Simulation summary

C2H8BrN [C2/m]
functional: ωB97X
calculated band gap: 10.69 eV

PbVS3 [Cmc21]
functional: HSE03
largest local magnetic moment (spin contribution): 1.084 Bohr magnetons

HfCo2Ni2Al3 [P-4m2]
functional: r²SCAN
theoretical density: 8.165 g/cm^3
⟨d_NN⟩: 2.508 Å
lattice parameter a: 4.126 Å
c-axis lattice parameter: 5.909 Å
average distance from the Al site to its first coordination shell: 2.604 Å

Cu4Al [P213], +1% biaxial strain in the (001) plane
functional: r²SCAN
theoretical density: 7.588 g/cm^3
⟨d_NN⟩: 2.449 Å
shortest Al–neighbor distance in the first coordination shell: 2.362 Å
distance from Al to its farthest first-shell neighbor: 2.679 Å
strain perpendicular to the (001) plane: -1.228 %

Pd6Se [R-3m], uniaxially strained by +2% along [1-100]
functional: r²SCAN
avg. transverse strain ε_T: -0.941 %

cubic CsPbCl3 [Pm-3m], -1% biaxial strain in the (001) plane
functional: vdW-DF-C09
average volume per atom: 34.8 Å³ per atom
lab value: unstrained CsPbCl3 (Pm-3m): volume = 35.22 Å³/atom (diffraction)

Ag2CdGeS2Se2 [Fmm2]
functional: HSEsol
calculated minimum vertical band gap: 1.052 eV

tungsten carbide (WC) [P213]
functional: r²SCAN
formation energy per atom: 0.77 eV per atom
lab value: WC (α, P-6m2): formation enthalpy = -9.67 kcal/mol, or -0.21 eV/atom (298.15 K)